1. WZnSe₄ in Cc: DFT-PBEsol formation energy per atom -0.23 eV atom⁻¹
2. LaZrPt2Ge2 in P-3m1: DFT-PBEsol formation energy per atom -1.05 eV atom⁻¹
3. rubidium azide (RbN₃) in R-3m: rSCAN (remark: doubtful: it includes the strain energy of another functional's geometry) formation energy per atom -0.14 eV atom⁻¹ [measured: RbN3 (I4/mcm): formation enthalpy = -3.766 kJ/mol (298.15 K, National Bureau of Standards evaluation of thermochemical measurements)]
4. InZn₂P₂ in I4/mmm: r2SCAN+SOC formation energy per atom -0.02 eV atom⁻¹
5. MoRu8 in I4/mmm: DFT-r2SCAN formation energy per atom 0.10 eV atom⁻¹
6. SnSi₄ in Imm2: DFT-HSE06 (remark: doubtful: it includes the strain energy of another functional's geometry) formation energy per atom 0.10 eV atom⁻¹
7. PtTaS₂Se₂ in Pm: RPA@r2SCAN (remark: doubtful: it includes the strain energy of another functional's geometry) formation energy per atom -0.64 eV atom⁻¹
8. SrGeF in R-3m: SevenNet-l3i5 (machine-learned potential) formation energy per atom -2.21 eV atom⁻¹
9. C₆H₄ClP₃ in P-1: rVV10 formation energy per atom 0.15 eV atom⁻¹
10. Pd₂TiZr in P4/mmm: SevenNet-0 (machine-learned potential) formation energy per atom -0.58 eV atom⁻¹
11. Ca8Pd5AuZn2 in Fmm2, Fmm2 order with 50% unlike pairs: DFT-HSE06 (remark: doubtful: it includes the strain energy of another functional's geometry) formation energy per atom -0.64 eV atom⁻¹
12. Zn₂LaSrSi₂ in P-3m1: DFT-PBEsol formation energy per atom -0.56 eV atom⁻¹